{"compound": "Mo3RhAl4", "space_group": "Cmmm", "method": "HISS", "electronic DOS in a window of about ±0.2 eV centered on the Fermi energy [states/eV per atom]": 0.395}
{"compound": "Mg7S5SeTe", "space_group": "R3m", "method": "HSE06", "theoretical VBM–CBM gap [eV]": 0.82}
{"compound": "Ga2AlSb2As", "space_group": "Imm2", "method": "LMBJ", "hole eff. mass (directional harmonic avg.) [m₀]": 0.174}
{"compound": "GaAl5P6", "space_group": "P-4m2", "system": "at 3 GPa", "method": "PET-OMat-S (machine-learned potential)", "average lattice thermal conductivity at 300 K [W/(m·K)]": 45.29, "basal-plane (⊥ c) lattice thermal conductivity at T = 300 K [W/(m·K)]": 50.66, "lattice thermal conductivity parallel to c (300 K) [W/(m·K)]": 34.56, "isotopically pure lattice thermal conductivity κ_pure at 300 K, averaged over x, y and z [W/(m·K)]": 45.91}
{"compound": "LaAgGa2Al", "space_group": "Imm2", "method": "PBEsol", "longitudinal acoustic velocity (polycrystalline average) [km/s]": 4.542, "speed of sound (shear waves, polycrystal) [km/s]": 2.489, "Debye characteristic temperature from elastic data [K]": 303.6}
{"compound": "HgGaSbTe", "space_group": "R3m", "method": "r2SCAN", "remark": "doubtful: two programs disagree under PBEsol", "average lattice thermal conductivity at 300 K [W/(m·K)]": 2.224, "lattice thermal conductivity parallel to c (300 K) [W/(m·K)]": 1.698, "isotopically pure lattice thermal conductivity κ_pure at 300 K, averaged over x, y and z [W/(m·K)]": 2.241}
{"compound": "VAu", "space_group": "P4/nmm", "method": "PET-OMat-S (machine-learned potential)", "lowest zone-center optical phonon frequency (negative if imaginary) [cm⁻¹]": 68.64}
{"compound": "BaSrScAsO6", "space_group": "F-43m", "method": "r2SCAN", "remark": "doubtful", "hole eff. mass (directional harmonic avg.) [m₀]": 1.244}
{"compound": "D03 Mg3La", "method": "HSE06", "theoretical VBM–CBM gap [eV]": 0.00, "lab value": "band gap = 0 eV (a metal, no gap)"}
{"compound": "AlPOTe2Se", "space_group": "P1", "method": "mBEEF", "volume per atom [Å³ per atom]": 29.3}
{"compound": "chalcopyrite AgGaTe2", "system": "under uniaxial strain of -1.5% in the [110] direction", "method": "MACE-MPA-0 (machine-learned potential)", "lowest zone-center optical phonon frequency (negative if imaginary) [cm⁻¹]": 33.51}
{"compound": "Ta2MoB4", "space_group": "Immm", "method": "r2SCAN+SOC", "volume per atom [Å³ per atom]": 10.1}
{"compound": "Rb2ScGaBr6", "space_group": "R-3", "method": "PBEsol", "formation energy [eV/atom]": -1.65}
{"compound": "YScZnIn", "space_group": "F-43m", "system": "on the lattice of YScAgIn", "method": "r2SCAN", "electronic DOS in a window of about ±0.2 eV centered on the Fermi energy [states/eV per atom]": 0.695, "mean Fermi speed [10⁵ m/s]": 3.381, "isotropically averaged Drude plasma energy [eV]": 3.314, "(ρλ)_avg over directions [10⁻¹⁶ Ω m²]": 17.98}
{"compound": "LiGaC", "space_group": "F-43m", "method": "PBEsol", "static dielectric constant ε0": 14.9}
{"compound": "GaY4N5", "space_group": "Imm2", "method": "PET-OMat-S+D3(BJ) (machine-learned potential)", "arithmetic mean of the Voigt and Reuss shear moduli [GPa]": 31.99, "polycrystalline Young's modulus (Hill) [GPa]": 87.89, "Poisson's ratio (Voigt–Reuss–Hill average)": 0.374, "longitudinal acoustic velocity (polycrystalline average) [km/s]": 5.653, "speed of sound (shear waves, polycrystal) [km/s]": 2.540, "Debye characteristic temperature from elastic data [K]": 334.4}
{"compound": "C15 ZrCo2", "method": "LDA", "electronic DOS in a window of about ±0.2 eV centered on the Fermi energy [states/eV per atom]": 1.260}
{"compound": "BaAgGe3", "space_group": "Fmm2", "method": "PET-OMAD-S (machine-learned potential)", "volume per atom [Å³ per atom]": 22.4}
{"compound": "W4TiC5", "space_group": "P-6m2", "method": "r2SCAN", "remark": "doubtful: two programs disagree under PBEsol", "net spin moment [μB/atom]": 0.06}
{"compound": "SrPtP", "space_group": "P-6m2", "method": "r2SCAN", "resistivity–mean free path product in the basal plane [10⁻¹⁶ Ω m²]": 11.02, "ρλ product along [001] [10⁻¹⁶ Ω m²]": 81.38}
{"compound": "YCuOS", "space_group": "R-3m", "method": "SevenNet-l3i5 (machine-learned potential)", "formation energy [eV/atom]": -2.03}
{"compound": "YScCS", "space_group": "P-3m1", "method": "PBEsol", "lowest zone-center optical phonon frequency (negative if imaginary) [cm⁻¹]": 83.65}
{"compound": "FrK2TaO4", "space_group": "I-42m", "method": "HISS", "lowest zone-center optical phonon frequency (negative if imaginary) [cm⁻¹]": 48.94}
{"compound": "CoPd3", "space_group": "I4/mmm", "method": "PET-OMat-S (machine-learned potential)", "remark": "without LO-TO splitting", "ω_max(Γ) [cm⁻¹]": 211}
{"compound": "CaSrSb2As2", "space_group": "Pm", "system": "at the lattice parameters of BaSrSb2As2", "method": "PBEsol+SOC", "remark": "doubtful", "electronic DOS in a window of about ±0.2 eV centered on the Fermi energy [states/eV per atom]": 0.275}
{"compound": "Ta3AlC2", "space_group": "P63/mmc", "system": "+0.5% uniaxial strain along [1-100]", "method": "r2SCAN", "cell length a [Å]": 3.098, "cell length c [Å]": 19.18, "D_calc [g/cc]": 12.41, "nearest-neighbor distance averaged over all atoms [Å]": 2.302, "shortest C–neighbor distance in the first coordination shell [Å]": 2.187, "longest C bond length in the first coordination shell [Å]": 2.216, "lab value": "unstrained Ta3AlC2 (P63/mmc): a = 3.1, c = 19.2 Å (293 K, diffraction), density = 12.2 g/cm³ (theoretical density from lattice parameters)"}
{"compound": "In3Al4P4As3", "space_group": "R3m", "system": "at 2 GPa", "method": "HSE06", "change in cell volume [%]": -2.516}
{"compound": "NaLiNb2S4", "space_group": "P-3m1", "method": "r2SCAN", "hole eff. mass (directional harmonic avg.) [m₀]": 0.590}
{"compound": "HfS2", "space_group": "Fd-3m", "method": "r2SCAN", "longitudinal acoustic velocity (polycrystalline average) [km/s]": 4.019, "speed of sound (shear waves, polycrystal) [km/s]": 2.404, "Debye characteristic temperature from elastic data [K]": 278.6}
{"compound": "Ga3AlP2Sb2", "space_group": "P3m1", "system": "under uniaxial strain of +1% in the [11-20] direction", "method": "PET-OMat-S (machine-learned potential)", "volume per atom [Å³ per atom]": 25.5}
{"compound": "TiNi2Pt2", "space_group": "C2/m", "method": "SevenNet-l3i5 (machine-learned potential)", "speed of sound (shear waves, polycrystal) [km/s]": 2.027, "Debye characteristic temperature from elastic data [K]": 284.5}
{"compound": "Na3LuF6", "space_group": "R3", "method": "PBEsol", "volume per atom [Å³ per atom]": 14.4}